Simulation summary

According to SevenNet-0 (machine-learned potential), HfTa2C3 (P-3m1) has an E_form of -0.79 eV per atom.
According to DFT-PBE, a (10-10) film of AlSc2 (ca. 13 Å thick) has a theoretical Eg of 0.00 eV.
Measurements on CdO (Fm-3m) find a bulk modulus of 147 GPa (powder, high-pressure X-ray diffraction). At the SevenNet-l3i5 (machine-learned potential) level, rock-salt cadmium oxide shows a K0 of 127 GPa.
At the DFT-PBE level, the (11-20) trigonal BGaP2 surface (P3m1) (film thickness 8.8 Å) shows a CBM depth below vacuum of 4.34 eV.